Simulation summary

| crystal | symmetry | case | measured | functional | remark | calculated band gap [eV] |
|---|---|---|---|---|---|---|
| CdMgSSe(11-20) slab | R3m | 6.3 Å film | - | HSE06@PBE | - | 3.1 |
| body-centered cubic V(110) slab | - | 12.6 Å film | bulk V (Im-3m): band gap = 0 eV (a metal, no gap) | DFT-PBE | - | 0.0 |
| GaAlO3(11-20) slab | R3c | 7.3 Å film | GaAlO3 (alloy, R-3c): band gap = 6.45 eV (film, XPS energy-loss onset) | PBE+D3 | - | 2.3 |
| MgSn2O3(010) slab | P21/m | 8.0 Å film | - | PBE0@PBE | - | 3.1 |
| rock-salt ScS(110) slab | Fm-3m | 5.5 Å film | bulk ScS (Fm-3m): band gap = 0 eV (a metal, no gap) | DFT (r2SCAN) | - | 0.0 |
| KNaTe | F-43m | - | - | HSEsol | - | 2.7 |
| CdIn | P4/nmm | - | - | PW91 | - | 0.0 |
| Bi2Sb2SeTe5 | C2/m | isolated sheet, 1 layer | - | hybrid DFT (HSE06) | - | 1.1 |
| Pb4SnTe5(11-20) slab | R-3m | 4.5 Å film | Pb0.8Sn0.2Te (alloy, Fm-3m): band gap = 0.21 eV (300 K, p-type, electrolyte contact, near-surface region, capacitance-voltage extrapolation) | DFT (r2SCAN) | - | 1.3 |
| PdNiSi2(010) slab | Pmn21 | 10.7 Å film | - | AM05 | - | 0.0 |
| R-Nb2O5(100) slab | - | 12.9 Å film | bulk Nb2O5 (amorphous): band gap = 3.4 eV | revPBE | - | 1.4 |
| Cd3ZnTe3Se | R3m | - | - | HSE06@PBE | - | 1.2 |
| VN | - | (11-20)-cut slab, about 8 Å thick, with Ti for the outermost V | - | RPBE | - | 0.0 |
| YAgTe2(100) slab | P-421m | 13.8 Å film | - | DFT-PBEsol | - | 0.8 |
| Ta2O5 | Cmmm | - | Ta2O5 (phase not stated): band gap = 4.0 eV (n-type) | GLLB-SC | - | 4.5 |
| ordered W0.5Mo0.5O3 | Pm | isolated sheet, 2 layers | - | optB88-vdW | - | 0.5 |
| ordered Al0.5Ga0.5N | P3m1 | - | - | HSE06@PBE | - | 3.9 |
| Y3NbO7 | Cmcm | - | - | DFT-PBE | - | 2.9 |
| BeHgZnTe3(010) slab | Cm | 8.5 Å film | - | HSE06@PBE | - | 2.3 |
| ordered Mg0.5Cd0.5S(11-20) slab | R-3m | 15.2 Å film | - | DFT-PBE | - | 0.9 |
| In2GaP3(100) slab | I-4m2 | 4.0 Å film | - | WC | - | 1.5 |
| rock-salt PbS | - | - | band gap = 0.41 eV (cubic, 298 K) | HSEsol | - | 0.8 |
| ordered Mg0.5Zn0.5Se(11-20) slab | R3m | 6.1 Å film | - | DFT (LDA) | - | 2.2 |
| InGa2P2As(100) slab | Imm2 | 4.0 Å film | - | HSE06@PBE | - | 2.5 |
| CdAg | R-3m | - | CdAg (Pm-3m): band gap = 0 eV (metallic, no gap) | DFT-PBEsol | - | 0.0 |
| InGaAl2O6 | R3 | - | - | HSE06@PBE | - | 4.5 |
| SnPtSSe3 | Pm | isolated sheet, 1 layer | - | HSE06@PBE | doubtful: the k-points may have missed a band edge, or a crossing of bands | 1.4 |
| Ga3Al2P5 | Cm | - | - | DFT-PBE | - | 1.6 |
| PdNi3GeSi(010) slab | P21/m | 3.8 Å film | - | DFT (LDA) | - | 0.0 |
| rock-salt RbF(001) slab | Fm-3m | 14.4 Å film | bulk RbF (rocksalt, Fm-3m): band gap = 10.5 eV (80 K, direct, Γ15(3/2)-Γ1 interband threshold, optical absorption) | SCAN | - | 5.7 |
| alpha-GaPO4 | P3121 | - | band gap = 7.1 eV | hybrid DFT (HSE06) | - | 6.7 |
| 2H-GaSb(10-10) slab | - | 3.7 Å film | GaSb (P63mc): band gap = 0.84 eV (nanostructure, monochromated valence EELS onset) | HSE06@PBE | - | 1.8 |